Calculated properties

MoSe2 (molybdenum diselenide) [#194] / strained cells' levels (r²SCAN, without spin-orbit coupling) / hole deformation potential 4.1 eV
MgS (magnesium sulfide) [#194] / r²SCAN+rVV10 / average electron effective mass 0.33 m₀
Ru2PtBe [P4mm] / time-dependent r²SCAN / energy of the dominant peak in the electron energy-loss spectrum from time-dependent DFT 30.0 eV
CsKTeO3 [#164] / hybrid DFT (HSE06) / calculated bandgap 4.7 eV
Cu2HgI4 (copper(I) tetraiodomercurate(II)) [#82] / r²SCAN with spin-orbit coupling / single-axis share of the spin texture at the conduction band minimum in r²SCAN 50 % / r²SCAN spin-splitting energy ΔE at the CBM 1 meV / valence-band-edge spin splitting calculated with r²SCAN 1 meV / split-off energy Δ_0 at the VBM in r²SCAN 0.371 eV / linear spin-splitting coefficient at the conduction band minimum (r2SCAN) 0.13 eV Å
Na2WO4 (sodium tungstate) [#15] / HSE06, on the structure from r²SCAN, of the electrons alone, at long wavelengths / HSE06 refractive index 1.763 / Δn (HSE06) 0.111; vs observed: Na2WO4 (Fd-3m): refractive index 1.679 (powder, at 589 nm, grain immersion)
ScAl2N3 [#36] / DFT (r2SCAN) / ΔH_f -1.7 eV/atom
NdRh3B2 [#191] / r²SCAN+rVV10 / maximum plasma frequency 7.21 eV / ratio of the highest to the intermediate plasma energy ħω_p 2.3
alpha-thallium tellurite / r²SCAN+rVV10 / density ρ 8.28 g/cm³ / signed distance to the hull of all other phases (positive above) -15 meV per atom / cohesive energy 3.65 eV/atom
MgGa [#63], element: H / DFT (r2SCAN) / calculated E_g (H-filled) 0.00 eV
RbNbMoO6 [#160] / DFT-PBE / volume per atom 15 Å^3/atom
SrPr4Pt5 [Cmcm] / BEEF-vdW / density ρ 10.48 g/cm³ / density of states at the Fermi level 0.62 per eV per atom